DFT results

1. Sr2PbO4 (space group No. 11), pressurized to 4 GPa: PBEsol frequency of the lowest Γ-point optical mode (negative values denote imaginary frequencies) -142.2 cm^-1, orientationally averaged electronic relative permittivity εr,∞ 4.092, long-wavelength index of refraction (isotropic average) 2.023
2. Ge5C3 (space group No. 8), (001)-plane biaxial strain: +1%: GFN1-xTB (tight binding) near-Fermi-level density of states (DOS, window half-width ≈ 0.2 eV) 0.150 states/eV per atom, strain-induced change in total energy 0.696 meV atom⁻¹, mean in-plane normal stress in the tension-positive convention 1.089 GPa
3. Tl2GeClBr3 (space group No. 71): HSE06 mass density 5.262 g cm⁻³, average nearest-neighbor distance 2.852 angstrom, a 5.201 angstrom, lattice parameter b 5.456 angstrom, unit-cell parameter c 16.83 angstrom, Tl-site bond length averaged over the 9 nearest neighbours 3.635 angstrom
4. SnF4 (space group No. 217), pressurized to 6 GPa: PET-OMat-S+D3(BJ) (machine-learned potential) frequency of the lowest Γ-point optical mode (negative values denote imaginary frequencies) -127.4 cm^-1
5. LuGeS (space group No. 129): rev-vdW-DF2+U+SOC near-Fermi-level density of states (DOS, window half-width ≈ 0.2 eV) 0.307 states/eV per atom
6. Cu2In (space group No. 63), (001)-plane biaxial strain: +0.5%: r2SCAN (remark: without LO-TO splitting) maximum zone-center phonon frequency (no LO-TO splitting) 218 cm^-1
7. ScNi5 (space group No. 216), (111)-plane biaxial strain: +1.6%: HISS frequency of the lowest Γ-point optical mode (negative values denote imaginary frequencies) 108.8 cm^-1
8. KCl2 (space group C2/m): r2SCAN E_form -1.52 eV per atom
9. anticotunnite Li2O: MACE-MPA-0 (machine-learned potential) V/N 8.1 Å3/atom; vs experiment: Li2O (Fm-3m): volume 8.26 Å³/atom (diffraction)
10. CdZrPbO5 (space group No. 2): SevenNet-0 (machine-learned potential) (remark: without LO-TO splitting) maximum zone-center phonon frequency (no LO-TO splitting) 641 cm^-1
11. Sn2MoS2Se4 (space group P-3m1): r2SCAN+rVV10 (remark: doubtful: two programs disagree under rVV10) mass density 5.492 g cm⁻³, average nearest-neighbor distance 2.624 angstrom, a 3.733 angstrom, unit-cell parameter c 17.87 angstrom
12. YAgTeSe (space group No. 35): r2SCAN+D3(BJ)-ATM V/N 26.7 Å3/atom
13. CaAgTeCl (space group No. 166): HSE06+D3 frequency of the lowest Γ-point optical mode (negative values denote imaginary frequencies) 37.04 cm^-1
14. Sn2PtS6 (space group No. 12): rev-vdW-DF2 (remark: without LO-TO splitting) maximum zone-center phonon frequency (no LO-TO splitting) 333 cm^-1
15. half-Heusler ZrIrSb: r2SCAN E_form -1.13 eV per atom
16. CaAuLi (space group Imm2): PBEsol frequency of the lowest Γ-point optical mode (negative values denote imaginary frequencies) 52.00 cm^-1
17. YSeI (space group Pmmn), -1% biaxial strain in the (001) plane: r2SCAN+D3(BJ) frequency of the lowest Γ-point optical mode (negative values denote imaginary frequencies) 41.56 cm^-1
18. RbCsZn2P2 (space group P-3m1): r2SCAN reciprocal of the direction-averaged inverse hole effective mass 0.219 mₑ
19. ZnPbSn2S2Se2 (space group No. 10): PBEsol arithmetic mean of the Voigt and Reuss shear moduli 23.81 GPa, Hill Young's modulus EH 62.08 GPa, highest Γ-point phonon frequency of the simulation cell 249.2 cm^-1, Poisson's ratio (Voigt–Reuss–Hill average) 0.303, isotropic aggregate VP 3.641 km/s, aggregate shear-wave velocity VS 1.935 km/s
20. SrSb2Sc2O7 (space group No. 155): r2SCAN (remark: doubtful: two programs disagree under PBEsol) refractive index difference ne − no -0.115
21. ZrAu5Sb (space group No. 123): PET-MAD-S 1.6 (machine-learned potential) E_form -0.13 eV per atom
22. CsBrF2 (space group No. 194): HSE06 V/N 32.3 Å3/atom
23. Ca6SnPbNF (space group No. 216): PBEsol E_form -1.31 eV per atom
24. ScZrSi2Sb2 (space group No. 99): r2SCAN+SOC near-Fermi-level density of states (DOS, window half-width ≈ 0.2 eV) 0.416 states/eV per atom